DFT (r2SCAN) gives arsenic incorporated on the silicon sublattice (next to 2 Co, 2 Ni and 6 Si) in cobalt nickel silicide (CoNi3Si8) in Cmmm (6.25% As substitution) an electronic density of states near the Fermi level (within about 0.4 eV) of 0.216 states/eV per atom.

DFT (PBEsol) predicts that cobalt ruthenium nickel silicide (CoRuNi3Si10) in Imm2 has an electronic density of states near the Fermi level (within about 0.4 eV) of 0.230 states/eV per atom and an E_mix (ref. Co2Ni3Si10 and Ru2Ni3Si10, both Immm) of -0.161 meV atom⁻¹.

DFT (PBEsol) predicts that a (111) film of Cs2GeCl6 (about 11 Å thick, with Li for the outermost Cs) has an ionization energy of 7.65 eV.

PBE+D3(BJ) predicts that the (11-20) surface of LiCl in P63mc (7.9 Å film) has an ionization energy of 7.60 eV.

DFT (r2SCAN) gives lanthanum rhodium silicide (LaRhSi3) in I4mm an a of 4.272 Å, a unit-cell parameter c of 9.863 Å, a ρ of 6.016 g/cm³, a mean nearest-neighbour (NN) spacing of 2.538 Å and a min. internuclear distance of 2.384 Å. When it is measured, a = 4.269, c = 9.836 Å (BaNiSn3-type tetragonal, 300 K, powder X-ray diffraction).

DFT-LDA gives zinc-blende Si0.5Ge0.5 (110) in F-43m (7.9 Å thick hydrogen-passivated film) an electron affinity χ of 3.55 eV.

DFT (PBEsol) gives ordered Mg0.5Zn0.5Te (11-20) in R3m (t_film = 8.8 Å) an ionization energy of 5.55 eV.

PBE+D3 gives the (11-20) surface of Ga5P2As3 in R3m (6.0 Å film) a computed minimum vertical band gap of 0.654 eV. Experiment gives bulk GaAs0.6P0.4 (alloy, F-43m) a band gap of 1.91 eV (300 K).

HSE06@PBE predicts that α-Ga2O3 (0001) (t_film = 4.5 Å) has an ionization energy of 7.34 eV.

DFT (PBEsol) gives a (100)-oriented surface of zirconium molybdenum iridium silicide (ZrMoIr2Si2) in Pmn21 (t_film = 5.7 Å) a specific surface energy of 2.87 J m⁻².

DFT (PBEsol) gives fcc Al (001) (t_film = 6.0 Å) a specific surface energy of 1.09 J m⁻². Experimentally, Al (Fm-3m) has a mean surface energy of 1.14 J/m² (at 23-32% of melting temperature, possibly oxidized surface, void annealing).

MACE-MPA-0+D3(BJ) (machine-learned potential) gives a 2D slab of tin zinc oxide (Sn3ZnO4) in Pmm2 (thickness 1 layer) a cleavage energy Ecl of 0.46 J m⁻².

MACE-MPA-0 (machine-learned potential) predicts that GaB3SbP3 in R3m has a vL (polycrystal) of 6.158 km/s, a speed of sound (shear waves, polycrystal) of 3.093 km/s and a ΘD (elastic) of 417.1 K.

RPBE predicts that ZrHfCN (11-20) in R3m (t_film = 9.8 Å) (remark: doubtful: it includes the strain energy of another functional's geometry) has a specific surface energy of 2.87 J m⁻².

PET-OMat-S+D3(BJ) (machine-learned potential) gives a neutral cadmium-on-zinc antisite in ZnCd2STe2 in P3m1 (vs. pure elements, 24 atoms/cell) an E_form of 0.13 eV.

PBE+D3(BJ) gives Br substituting for S (site 5 of 6) in W3MoS6Se2 in Pm (1 in 12) an a of 5.530 Å, a b-axis lattice constant of 3.200 Å, a unit-cell parameter c of 12.48 Å, an average nearest-neighbor distance at the 3-coordinate dopant site of 2.657 Å and a relative change in volume per atom of 1.430 %.

MACE-MPA-0 (machine-learned potential) predicts that the (010) surface of GeSiO4 in Cc (4.4 Å film) has a specific surface energy of 0.47 J m⁻².

r2SCAN+rVV10 predicts that a 2D slab of Sb2Se3 in Pnma (3 monolayers) has an electron affinity χ of 4.22 eV. In the lab, Sb2Se3 (Pnma) shows an electron affinity of 4.15 eV.

GLLB-SC gives a sheet of BN in P-6m2 (4 layers) (remark: doubtful) an effective mass of electrons of 0.55 m_e.

SevenNet-l3i5 (machine-learned potential) gives MnS2 in Pa-3 a V/N of 14.0 Å3/atom.

PBE+D3(BJ) gives a (101)-oriented surface of copper oxide (CuO) in P42/mmc (t_film = 5.0 Å) a WF of 5.49 eV. In experiments on CuO (C2/c), the work function is 5.34 eV (photoemission).

PET-MAD-S 1.6 (machine-learned potential) predicts that neutral hydrogen at an interstitial site in zirconium tantalum carbide (ZrTa2C3) in P-3m1 (vs. pure elements, 36 atoms/cell) has an E_form of 0.90 eV.

DFT (r2SCAN) gives W substituting for Mo (site 2 of 2) in δ-MoN in P63mc (1 in 16) an a of 5.733 Å, a unit-cell parameter c of 5.648 Å, an average nearest-neighbor distance at the 6-coordinate dopant site of 2.158 Å and a relative change in volume per atom of 0.045 %.

DFT (PBEsol) gives a neutral nickel-on-cobalt antisite in Mn-Co-Ni compound MnCoNi6 in P4/mmm (simulation box of 32 atoms) an average outward breathing displacement of the defect's nearest neighbours of 0.008 Å and a max. displacement of host atoms of 0.010 Å.